DFT results

1. cubic thallium iodide: PBE0 volume 39 Å³ per atom [measured: volume = 36.99 Å³/atom (diffraction)]
2. hcp thulium: RPBE (remark: 4f moments left out) net moment 0.0 μB per atom [measured: saturation moment per atom = 7.14 μB (extrapolated to 0 K)]
3. spinel zinc gallate: DFT (PBE) lattice constant a 8.455 Å [measured: a = 8.37 Å (spinel)]
4. Ga$_2$SnGeS$_6$ (space group Fdd2): LAK lattice constant a 7.338 Å, lattice constant b 46.633 Å, lattice constant c 11.836 Å [measured: a = 7.229, b = 45.366, c = 11.607 Å (298 K, diffraction, on the paper's own axes)]
5. dinickel silicide (space group Pnma): HSE06 hybrid DFT bulk modulus 199 GPa [measured: bulk modulus = 147 GPa (Pbnm, third-order Birch-Murnaghan fit to 75 GPa, X-ray diffraction)]
6. SrMgSnSe$_4$ (strontium magnesium tin selenide) (space group Fdd2): r²SCAN+rVV10 cohesive energy 3.86 eV per atom
7. sodium chlorate (space group P2$_1$3): LAK bulk modulus 39 GPa [measured: bulk modulus = 26 GPa (single crystal, 298 K, from single-crystal elastic constants)]
8. potassium magnesium carbonate (space group R$\bar{3}$m): r2SCAN meta-GGA isotropic shear modulus 27.7 GPa, isotropic Young's modulus 72.6 GPa, isotropic Poisson's ratio 0.311, elastic constant C11 179 GPa, elastic constant C12 55.3 GPa, elastic constant C13 31.6 GPa